Calculated properties

Task: estimate the PET-OMAD-S (machine-learned potential) result for Zn4Pt2GaSi [P-6m2].
Answer: heat of formation -0.4 eV per atom

Task: estimate the TM result for TiCo4Au [F-43m] (remark: doubtful: it includes the strain energy of another functional's geometry).
Answer: heat of formation -0.1 eV per atom

Task: estimate the PET-OMat-S (machine-learned potential) result for TaNb2W3C3 [P3m1].
Answer: heat of formation -0.3 eV per atom

Task: estimate the MS-B86bl result for ordered Ba0.5Ca0.5F2 [Cmcm] (remark: doubtful: it includes the strain energy of another functional's geometry).
Answer: heat of formation -3.7 eV per atom

Q: What does DFT (r2SCAN) give for MgZr4InC2 [P-6m2]?
A: The heat of formation is -0.7 eV per atom.

Q: What does MACE-MPA-0 (machine-learned potential) give for SrHg2O3 [Immm]?
A: The heat of formation is -1.1 eV per atom.

Q: What does MACE-MPA-0 (machine-learned potential) give for W3Rh5 [Amm2]?
A: The heat of formation is -0.2 eV per atom.

Q: What does hybrid DFT (HSE06) give for In4SbBi3 [P-43m]?
A: The heat of formation is -0.1 eV per atom.

Task: estimate the MS1 result for SnMgSeTe [P63mc] (remark: doubtful: it includes the strain energy of another functional's geometry).
Answer: heat of formation -0.6 eV per atom

Q: What does optB88-vdW give for YGaTe3 [Cmc21]?
A: The heat of formation is -0.9 eV per atom.

Q: What does vdW-DF2 give for RbLi2O3 [Imm2]?
A: The heat of formation is -1.5 eV per atom.

Q: What does DFT (r2SCAN) give for Li2BiIO6 [Fm-3m] (remark: doubtful: two programs disagree under PBEsol)?
A: The heat of formation is -1.0 eV per atom.

Task: estimate the DFT (r2SCAN) result for SnGeSiO6 [P312].
Answer: heat of formation -2.2 eV per atom

Q: What does DFT-LDA give for ZrRuNiZn [Pmmm]?
A: The heat of formation is -0.4 eV per atom.

Q: What does vdW-DF2 give for CaCu [R-3m]?
A: The heat of formation is -0.2 eV per atom.

Task: estimate the DFT (r2SCAN) result for Cu2HgSnSe2STe [Cm].
Answer: heat of formation -0.3 eV per atom

Task: estimate the optB88-vdW result for LaAlSi [I41md] (remark: doubtful: it includes the strain energy of another functional's geometry).
Answer: heat of formation -0.7 eV per atom

Q: What does optB86b-vdW give for Cs4H4TeS3 [Cm] (remark: doubtful: it includes the strain energy of another functional's geometry)?
A: The heat of formation is -0.7 eV per atom.

Task: estimate the AM05 result for CuNiGe4 [R-3m].
Answer: heat of formation -0.1 eV per atom

Task: estimate the DFT (r2SCAN) result for Sr3GeO [Imma].
Answer: heat of formation -1.6 eV per atom

Task: estimate the RPA@r2SCAN result for Mg3AlN3 [P4/mmm].
Answer: heat of formation -0.7 eV per atom

Task: estimate the rev-vdW-DF2 result for CuSc2InN [P4/mmm].
Answer: heat of formation -0.8 eV per atom

Task: estimate the RPA@r2SCAN result for Ti4HfC4 [I4/m].
Answer: heat of formation -0.9 eV per atom

Q: What does hybrid DFT (HSE06) give for Hf2ZrTiSi2 [Fmm2]?
A: The heat of formation is -0.8 eV per atom.

Q: What does MS-PBEl give for fluorite-type tin(IV) oxide?
A: The heat of formation is -1.3 eV per atom.
Experiment gives SnO2 (P42/mnm) a formation enthalpy of -580.9 kJ/mol (298 K, Barin thermochemical tables).

Q: What does hybrid DFT (HSE06) give for YRuAl [P-6m2] (remark: doubtful: it includes the strain energy of another functional's geometry)?
A: The heat of formation is -0.5 eV per atom.

Q: What does PET-OMat-S (machine-learned potential) give for InAgAs2 [P2/m]?
A: The heat of formation is 0.1 eV per atom.

Task: estimate the OFR2 result for BaSrAg2SbAs [C2/m] (remark: doubtful: it includes the strain energy of another functional's geometry).
Answer: heat of formation -0.8 eV per atom

Q: What does DFT (PBEsol) give for HfCr2N [P4/nmm]?
A: The heat of formation is -0.8 eV per atom.

Task: estimate the vdW-DF2 result for Sr3SnO4 [Amm2].
Answer: heat of formation -2.7 eV per atom

Q: What does PET-OMAD-S (machine-learned potential) give for Cu2HgSnSeSTe2 [P1]?
A: The heat of formation is -0.2 eV per atom.

Task: estimate the DFT (r2SCAN) result for YbPdLi4 [F-43m].
Answer: heat of formation -0.1 eV per atom